Computed values

- wurtzite MgTe (No. 186), at p = 1.5 GPa: PET-MAD-S 1.6 (machine-learned potential) atomic volume 32.5 Å^3/atom [lab value: MgTe (P63mc) at ambient pressure: volume 33.00 Å³/atom (diffraction)]
- tetragonal ordered Mg0.5Zn0.5O (No. 123), under biaxial strain of -1.5% in the (001) plane: LDA+U atomic volume 9.1 Å^3/atom
- WMnO4 (Cmmm): SevenNet-l3i5 (machine-learned potential) atomic volume 12.1 Å^3/atom [lab value: WMnO4 (P2/c): volume 11.58 Å³/atom (diffraction)]
- orthorhombic ordered Mg0.25Zn0.75O (No. 25): DFT (PBE) atomic volume 12.3 Å^3/atom
- rhombohedral VW2N3 (No. 155), under biaxial strain of -2.4% in the (0001) plane: DFT-LDA atomic volume 9.1 Å^3/atom
- tetragonal NaSnIBr2 (No. 123): DFT (PBE) atomic volume 42.2 Å^3/atom
- Ga3Al2InN3P3 (P31m), -1.5% biaxial strain in the (11-20) plane: DFT-LDA atomic volume 15.3 Å^3/atom
- trigonal Ge3Sb4 (No. 159): PET-MAD-S 1.6 (machine-learned potential) atomic volume 31.4 Å^3/atom